DFT results

## Zr₂TiC₃ [I4/mmm]
r²SCAN+rVV10 results
volume: 12.1 Å³/atom

## Cd3PBrI2 [Pm], +0.75% uniaxial strain along [010]
r²SCAN results
remark: without LO-TO splitting
highest zone-center phonon: 342 cm-1

## boron monoselenide (BSe) [R3̄m]
DSH results
computed band gap: 2.93 eV

## Au₂AgCoIn₂ [P4̄m2]
PBEsol results
remark: not the ground state
lowest optical phonon at the zone centre (negative if imaginary): 55.92 cm⁻¹

## MgNb2Ir3 [P4/mmm]
HSE06 results
computed band gap: 0.00 eV

## D022 VPd₃, +1% biaxial strain in the (001) plane
MACE-MPA-0 (machine-learned potential) results
energy relative to the unstrained cell: 1.922 meV/atom
mean in-plane stress, positive in tension: 2.014 GPa

## YBiO₄ [I4₁/amd]
PBEsol results
lowest optical phonon at the zone centre (negative if imaginary): -40.36 cm⁻¹

## magnesium metastannate (MgSnO₃) [P2₁/m], +1.5% biaxial strain in the (001) plane
SOGGA11-X results
computed band gap: 5.30 eV
measured: MgSnO3 (phase not stated): optical gap 3.38 eV (film, direct allowed, spray-deposited from 1:1 Mg:Sn solution, annealed at 500 C, Tauc plot)

## zinc silicon nitride (ZnSiN₂) [P3m1], at 9 GPa
PBEsol results
volume: 10.0 Å³/atom

## C4N6 [Cmce], at 4 GPa
rVV10 results
volume: 11.3 Å³/atom
measured: C4N6 (Cmce) at ambient pressure: volume 14.21 Å³/atom (150 K, diffraction)

## Cu2Ga3 [P-3m1], +1.5% uniaxial strain along [0001]
r²SCAN results
mean transverse strain: -0.441 %

## thallium monofluoride (TlF) [P4/nmm], at 1 GPa
rVV10 results
volume: 20.7 Å³/atom
measured: TlF (P4/nmm) at ambient pressure: volume 21.91 Å³/atom (diffraction)